compound, space group, system, functional, remark, result, measured
L12 PtPd3, -, -1% (001) biaxial strain, LDA, doubtful, mean Fermi velocity 2.557 10⁵ m/s, -
B19 TiAu, Pmma, +1% biaxial strain in the (001) plane, r²SCAN+rVV10, -, "mean Fermi velocity 3.639 10⁵ m/s; spin polarisation near the Fermi level 11.61 %; largest spin moment on one atom 0.985 μB; energy relative to the unstrained cell 2.476 meV/atom; mean in-plane stress, positive in tension 2.212 GPa", "unstrained TiAu (orthorhombic Pmma): ordered moment 0.15 μB (for Ti, neutron diffraction)"